{"compound": "ZrGe2SiO8", "space_group": "P3", "method": "PBEsol", "volume per atom [Å³/atom]": 19.4}
{"compound": "ordered Ba0.5Sr0.5HfO3", "space_group": "Fm-3m, No. 225", "system": "under biaxial strain of -0.5% in the (111) plane", "method": "PET-MAD-S 1.6 (machine-learned potential)", "volume per atom [Å³/atom]": 14.2}
{"compound": "rock-salt magnesium selenide", "method": "PBEsol", "volume per atom [Å³/atom]": 20.2}
{"compound": "Ga3V3N8", "space_group": "P-6", "method": "PET-OMat-S (machine-learned potential)", "volume per atom [Å³/atom]": 13.2}
{"compound": "Hf1 W1", "space_group": "R-3m, No. 166", "method": "r2SCAN", "volume per atom [Å³/atom]": 18.6}
{"compound": "Ta2 Zr1", "space_group": "I4/mmm, No. 139", "system": "uniaxial strain ∥ [001]: -3%", "method": "PET-MAD-S 1.6 (machine-learned potential)", "volume per atom [Å³/atom]": 19.8}
{"compound": "Al1 Br2 Cl2 Li1", "space_group": "Cm, No. 8", "method": "PET-OMAD-S+D3(BJ) (machine-learned potential)", "volume per atom [Å³/atom]": 21.2}
{"compound": "Bi1 Fe1 Mo1 P1", "space_group": "P3m1, No. 156", "method": "PBEsol", "volume per atom [Å³/atom]": 16.2}
{"compound": "Ag1 Ta1 W2", "space_group": "Cmm2, No. 35", "method": "PBEsol", "volume per atom [Å³/atom]": 16.4}
{"compound": "Ce2GaSb4As", "space_group": "I4mm", "system": "-3.6% biaxial strain in the (001) plane", "method": "PBEsol", "volume per atom [Å³/atom]": 22.9}
{"compound": "Ca1 O6 Pb1 Zr2", "space_group": "P4/mmm, No. 123", "method": "PBEsol", "volume per atom [Å³/atom]": 14.0}
{"compound": "B2 CoAl", "space_group": "Pm-3m", "system": "at 3 GPa", "method": "PW91", "volume per atom [Å³/atom]": 11.4}
{"compound": "ordered InTe0.125S0.125Se0.75", "space_group": "P3m1, No. 156", "method": "r2SCAN+rVV10", "volume per atom [Å³/atom]": 29.9}
{"compound": "Ag1 Br3 Cl3 Cs2 In1", "space_group": "Cmcm, No. 63", "method": "PET-OMAD-S (machine-learned potential)", "volume per atom [Å³/atom]": 30.5}
{"compound": "Li1 Pt2 Sn1", "space_group": "P63/mmc, No. 194", "method": "PBE", "volume per atom [Å³/atom]": 18.1}
{"compound": "Ni1 Pd1 Si2", "space_group": "Pmm2, No. 25", "system": "uniaxial strain ∥ [001]: -1.5%", "method": "PBE", "remark": "doubtful", "volume per atom [Å³/atom]": 13.1}
{"compound": "Ge2 Pb1 Si1", "space_group": "P3m1, No. 156", "system": "at a pressure of 6 GPa", "method": "PBEsol", "volume per atom [Å³/atom]": 24.6}
{"compound": "zirconium ditelluride (ZrTe2)", "space_group": "P-3m1, No. 164", "system": "under biaxial strain of +1.5% in the (0001) plane", "method": "PBE+D3(BJ)", "volume per atom [Å³/atom]": 29.0}
{"compound": "Hf1 N3 Nb1 Ta1", "space_group": "P21/m, No. 11", "system": "uniaxial strain ∥ [100]: -1.6%", "method": "PBEsol", "volume per atom [Å³/atom]": 10.7}
{"compound": "HfSi", "space_group": "P63/mmc", "system": "started as wurtzite", "method": "PBE", "volume per atom [Å³/atom]": 24.0, "observed": "HfSi (Pnma): volume = 16.97 Å³/atom (diffraction)"}
{"compound": "Pb2 Se1 Sn1 Te2", "space_group": "P-3m1, No. 164", "system": "uniaxial strain ∥ [11-20]: +2.4%", "method": "PBEsol", "volume per atom [Å³/atom]": 31.2}
{"compound": "Cd1 Hg1 Mg1 Se3", "space_group": "P3m1, No. 156", "system": "under biaxial strain of +1.6% in the (11-20) plane", "method": "PBEsol", "volume per atom [Å³/atom]": 28.2}
{"compound": "Co6 Ta1 Ti1", "space_group": "P4/mmm, No. 123", "method": "r2SCAN", "volume per atom [Å³/atom]": 11.4}
{"compound": "beta-sodium disulfide", "system": "under biaxial strain of +2% in the (0001) plane", "method": "PBE", "volume per atom [Å³/atom]": 23.4, "observed": "unstrained NaS (R-3m): volume = 26.23 Å³/atom (diffraction)"}